Simulation summary

- In3AlSb4 in Pm: WC atomic volume 33.4 Å³/atom
- B3As2Sb in I-4m2, at 2.5 GPa: PBE0 theoretical bandgap 2.19 eV
- HfTiTa2Ge2 in P4mm: PET-OMAD-S (machine-learned potential) atomic volume 17.4 Å³/atom
- ScPdCoGa in F-43m: GGA-PBEsol (remark: not the ground state) atomic volume 14.3 Å³/atom
- Be4TeO7 in F-43m: QSGW theoretical minimum vertical band gap 5.815 eV
- Sr2ZnNBi in P21/m: PET-OMAD-S+D3(BJ) (machine-learned potential) (remark: without LO-TO splitting) ω_max(Γ) 613 cm^-1
- AlAsO4 (aluminum orthoarsenate) in Cmmm: LAK electron band mass 0.33 m_0
- BeO (beryllium monoxide) in P42/mnm, +1% uniaxial deformation along [110]: PET-MAD-S 1.6 (machine-learned potential) atomic volume 7.1 Å³/atom [experimental value: unstrained BeO (P42/mnm): volume 6.97 Å³/atom (diffraction)]
- Pd4AuIn in C2/m: HSE06 hybrid DFT formation enthalpy -0.46 eV per atom
- Al2SnTe in I-42d: SCAN theoretical bandgap 1.32 eV
- Ga2Te2S in Cc: HSE06 hybrid DFT theoretical bandgap 2.16 eV
- GeN3Cl in P21/m: WC (remark: doubtful) direction-averaged hole mass mh (harmonic mean) 1.147 m_0
- InPbTe in R-3m: DFT-LDA lowest Γ-point phonon frequency excluding acoustic modes (imaginary reported as negative) 22.54 cm^-1
- zinc aluminate spinel in Fd-3m, -2.25% [111] uniaxial strain, lateral dimensions fixed: HSE06 hybrid DFT theoretical minimum vertical band gap 6.052 eV
- Ga3PSb2 in P3m1, P = 1 GPa: r2SCAN meta-GGA a-axis length 4.160 Å, unit cell dimension c 10.21 Å, calculated density 5.251 g/cm³, avg. NN distance rNN 2.492 Å, shortest Ga–neighbor distance in the first coordination shell 2.351 Å, maximum first-shell Ga–neighbour separation r_max 2.643 Å
- zinc blende mercury(II) selenide, biaxially strained by -3% in the (111) plane, cell otherwise fixed: r2SCAN meta-GGA avg. NN distance rNN 2.620 Å, shortest Hg–neighbor distance in the first coordination shell 2.620 Å, maximum first-shell Hg–neighbour separation r_max 2.632 Å